Simulation summary

Within r²SCAN, the barium lithium gold arsenide Ba2LiAuAs2 (P-6m2, No. 187) (-2% biaxial strain in the (10-10) plane) is found to have a volume of 26.6 Å³ per atom.

Within LDA, B2 NiAl (Pm-3m) is found to have a volume of 11.4 Å³ per atom. In experiments on NiAl (Pm-3m), the volume is 11.96 Å³/atom (diffraction).

Ti3Pt3Ge2Sn (I-4m2, No. 119) was studied in WC, where its volume equals 18.1 Å³ per atom.

Within PBEsol, TlSbF6 (R-3m, No. 166) is found to have a volume of 17.0 Å³ per atom.

Within r²SCAN, the yttrium scandium indium nitride YSc3In2N6 (P3m1, No. 156) is found to have a volume of 12.4 Å³ per atom.

Rb3NaH4Po4 (Imm2) was studied in HSE06, where its volume equals 32.7 Å³ per atom.

Within PBEsol, Al2BiSbTe4 (P2/m) (at 1 GPa) is found to have a volume of 26.6 Å³ per atom.

Within r2SCAN+rVV10, the strontium aluminum oxide SrAl2O4 (Ama2, No. 40) is found to have a volume of 13.6 Å³ per atom. Experiment gives SrAl2O4 (P21) a volume of 13.71 Å³/atom (diffraction).

BaMgSbF (P4/nmm) was studied in PET-OMAD-S+D3(BJ) (machine-learned potential), where its volume equals 24.1 Å³ per atom.

Within r²SCAN, ordered Ge0.125Si0.875 (P3m1, No. 156) is found to have a volume of 20.4 Å³ per atom.

Ce3Ni2O6 (I4/mmm) was studied in MACE-MPA-0 (machine-learned potential), where its volume equals 13.3 Å³ per atom.

Within HSE06, Ti2Sn (Cmmm) is found to have a volume of 18.1 Å³ per atom. As measured, Ti2Sn (P63/mmc) has a volume of 17.81 Å³/atom (diffraction).

Within PBEsol, Pb2GeSiTe8 (C2/m, No. 12) is found to have a volume of 33.0 Å³ per atom.

Ga3AlPAs3 (Pmm2, No. 25) (-1.5% biaxial strain in the (001) plane) was studied in PBEsol, where its volume equals 21.7 Å³ per atom.

Within GAM, Ti2Ag intermetallic (I4/mmm, No. 139) (-1% uniaxial strain along [100]) is found to have a volume of 17.7 Å³ per atom.

Within r²SCAN, HgF2 (Fm-3m) is found to have a volume of 14.3 Å³ per atom. In the lab, HgF2 (Fm-3m) shows a volume of 14.17 Å³/atom (diffraction).